Simulation summary

With r2SCAN+rVV10, we obtain for a (10-17) slab of MgCa4Se5 (space group R-3m) (outermost layer a half layer of Se, subsurface Ca, Se, Ca, Se and Mg, from the bulk band edges) a VBM depth below vacuum of 5.2 eV.

Calculations on a (121) slab of La3VO8H3 (space group P21/m) (outermost layer H (out of VO2H), subsurface O (out of O2H), OH (out of O2H), 4 O, VO2 (out of VO2H) and 3 La, from the bulk band edges) with HSE yield a VBM depth below vacuum of 4.8 eV.

Calculations on a (001) slab of Au2BaSe2 (space group I41/amd) (outermost layer Se, subsurface a half layer of Ba and 2 Au, from the bulk band edges) with HSE yield a VBM depth below vacuum of 5.2 eV.

Calculations on the (11-1) surface of BaNi(SO4)2 (space group C2/m) (ending in half a plane of BaO2 over SO, from the bulk band edges) with HSE yield a VBM depth below vacuum of 7.2 eV.

With HSE, we obtain for a (11-2) slab of Sb2Se3 (space group P21/c) (outermost layer Se, subsurface Se (out of SbSe), a half layer of Se, Sb (out of SbSe) and Sb, from the bulk band edges) a VBM depth below vacuum of 6.0 eV. In experiments on Sb2Se3 (orthorhombic, Pbnm setting, Pnma), the ionisation energy is 5.13 eV ((100) face, XPS valence band edge and secondary electron cut-off).

Calculations on a (001) slab of TlNaK2O3 (space group P21/c) (outermost layer 2 O, subsurface NaTl, from the bulk band edges) with r²SCAN yield a VBM depth below vacuum of 4.8 eV.

With r2SCAN+U, we obtain for a (1-10) slab of MoBaF6 (space group P-1) (outermost layer F, subsurface F and F, from the bulk band edges) a VBM depth below vacuum of 7.1 eV.

Calculations on a (201) slab of SnI2 (space group C2/m) (outermost layer I, subsurface I and Sn, from the bulk band edges) with HSE yield a VBM depth below vacuum of 6.0 eV. In experiments on SnI2 (C2/m), the ionisation energy is 5.64 eV (film, UPS).

Calculations on a (011) slab of TiSrO3 (space group Imma) (outermost layer O, subsurface Ti, from the bulk band edges) with HSE yield a VBM depth below vacuum of 8.2 eV. Measurements on TiSrO3 (cubic perovskite, Pm-3m) find an ionisation energy of 7.5 eV ((001) face, photoelectron spectroscopy).

Calculations on a (011) slab of olivine-type Mg2SiSe4 (outermost layer a half layer of MgSe2, subsurface Mg, from the bulk band edges) with r²SCAN yield a VBM depth below vacuum of 6.3 eV.

Calculations on the (100) surface of LiGaCl4 (space group P21/c) (ending in Cl over Li, from the bulk band edges) with r²SCAN yield a VBM depth below vacuum of 8.2 eV.

Calculations on a (101) slab of YOF (space group Pnma) (outermost layer Y, subsurface F, from the bulk band edges) with HSE yield a VBM depth below vacuum of 6.7 eV.

Calculations on a (001) slab of Ta2CaO6 (space group C2/m) (outermost layer a half layer of Ca, subsurface O, from the bulk band edges) with HSE yield a VBM depth below vacuum of 6.2 eV.

Calculations on a (010) slab of ZnBa2O3 (space group C2/c) (outermost layer 2 Ba, subsurface 2 O, from the bulk band edges) with r²SCAN yield a VBM depth below vacuum of 2.8 eV.

With r²SCAN, we obtain for a (100) slab of SnZr3O8 (space group P-43m) (outermost layer 2 O, subsurface ZrSn, from the bulk band edges) a VBM depth below vacuum of 7.9 eV.

With r²SCAN, we obtain for a (010) slab of Ta3LaSr2O11 (space group Immm) (outermost layer a half layer of O, subsurface a half layer of O and Sr2LaTa3O3, from the bulk band edges) a VBM depth below vacuum of 7.4 eV.

With r²SCAN, we obtain for a (110) slab of PdAg3F7 (space group Cm) (outermost layer F, subsurface Ag, F and F, from the bulk band edges) a VBM depth below vacuum of 6.7 eV.

Calculations on a (010) slab of MoYB4 (space group Pbam) (outermost layer B, subsurface B and Y, from the bulk band edges) with r²SCAN yield a VBM depth below vacuum of 4.4 eV.

With HSE, we obtain for a (102) slab of AgSrSeF (space group P4/nmm) (outermost layer AgF, subsurface Se, from the bulk band edges) a VBM depth below vacuum of 4.9 eV.

With r2SCAN+rVV10, we obtain for a (110) slab of ordered CuIn0.5Ga0.5TeSe (space group C2) (outermost layer Cu, subsurface Se, from the bulk band edges) a VBM depth below vacuum of 4.9 eV.

With r²SCAN, we obtain for a (01-18) slab of SrAl2O7B2 (space group R-3c) (outermost layer O, subsurface Al, from the bulk band edges) a VBM depth below vacuum of 7.5 eV.

With HSE, we obtain for the (110) surface of AgAlGe2O6 (space group C2/c) (ending in half a plane of O over half a plane of O and Ag, from the bulk band edges) a VBM depth below vacuum of 8.8 eV.

With HSE, we obtain for the (111) surface of double perovskite Ba2NiMoO6 (space group Fm-3m) (ending in half a plane of Ni over BaO3, from the bulk band edges) a VBM depth below vacuum of 5.5 eV.

Calculations on a (100) slab of columbite-type Nb2NiO6 (outermost layer O, subsurface Nb, from the bulk band edges) with HSE yield a VBM depth below vacuum of 11.0 eV.

With r²SCAN, we obtain for a (100) slab of V2Sr2O7 (space group P-1) (outermost layer O, subsurface O and O, from the bulk band edges) a VBM depth below vacuum of 6.8 eV.

With r2SCAN+rVV10, we obtain for a (100) slab of CrO2F2 (space group P21/c) (outermost layer F, subsurface F and Cr, from the bulk band edges) a VBM depth below vacuum of 8.9 eV.

With r2SCAN+rVV10, we obtain for a (010) slab of Hg2MgTe3 (space group Cc) (outermost layer MgHgTe2, subsurface MgHgTe2, from the bulk band edges) a VBM depth below vacuum of 5.4 eV.

With HSE, we obtain for a (001) slab of NiZnP4O12 (space group C2/c) (outermost layer 2 O, subsurface O, from the bulk band edges) a VBM depth below vacuum of 10.5 eV.

With HSE, we obtain for the (100) surface of CaSi2O5 (space group P-1) (ending in O over CaO, from the bulk band edges) a VBM depth below vacuum of 7.3 eV.

Calculations on a (101) slab of scheelite-type MoSrO4 (space group I41/a) (outermost layer O, subsurface O, Mo and O, from the bulk band edges) with HSE yield a VBM depth below vacuum of 10.0 eV.

Calculations on a (001) slab of AsSe2 (space group C2) (outermost layer Se, subsurface Se and As, from the bulk band edges) with r2SCAN+rVV10 yield a VBM depth below vacuum of 5.2 eV.

Calculations on the (102) surface of AgCuIn2S4 (space group I-4) (ending in S over AgCuIn2S3, from the bulk band edges) with r²SCAN yield a VBM depth below vacuum of 5.4 eV.